DFT results

Q: What does DFT (r2SCAN) give for CuO12P3Th2 (C2/c, No. 15)?
A: The V/N is 14 A^3/atom.
Measurements on it find a volume of 13.72 Å³/atom (diffraction).

Q: What does r2SCAN+rVV10 give for NaWO3(OH)·H2O (P21, No. 4)?
A: The ρ_calc is 4.86 g cm⁻³ and the crystal binding energy relative to isolated atoms is 4.83 eV per atom.

Q: What does DD-r2SCANH with spin-orbit coupling give for Ba(ClO2)2 (C2)?
A: The offset of the lowest direct gap above the band gap computed with DD-r²SCANH is 0.00 eV.

Task: estimate the DFT (r2SCAN) result for CsH2PO4 (P21).
Answer: V/N 15 A^3/atom
In the lab, it shows a volume of 14.64 Å³/atom (diffraction).

Task: estimate the r2SCAN+rVV10 result for Bi4SnS7 (P-3m1).
Answer: formation energy -0.4 eV per atom

Task: estimate the r2SCAN with spin-orbit coupling, by independent particles and with the shift to HSE06's gap result for Ca2P2Se6 (P21/c) (gap: HSE06, wavelength: 589, thickness: 500).
Answer: variation of the optical absorption onset with polarisation (SOC included) 0.06 eV, α_SOC(589 nm) 0.00 per μm, upper limit of solar power conversion efficiency (PCE) for a 500 nm film with SOC included 2.4 %, ion-clamped dielectric constant (independent-particle approximation, SOC included) 6.27 and SOC-corrected Abbe value 11.6

Task: estimate the DFT-PBEsol result for CaIrSb (F-43m, No. 216) (wavelength: 633, thickness: 10).
Answer: average 400–700 nm optical absorption per particle volume for a small spherical nanoparticle in water 23.1 μm² per μm³, average 700–1350 nm optical absorption per particle volume for a small spherical nanoparticle in water 11.9 μm² per μm³ and avg. imaginary dielectric constant from band-to-band transitions (800–2500 nm) 21.0

Task: estimate the r2SCAN, from the Fermi surface result for YB12 (yttrium dodecaboride) (Fm-3m, No. 225).
Answer: mean free-carrier plasma frequency ω_pl 5.32 eV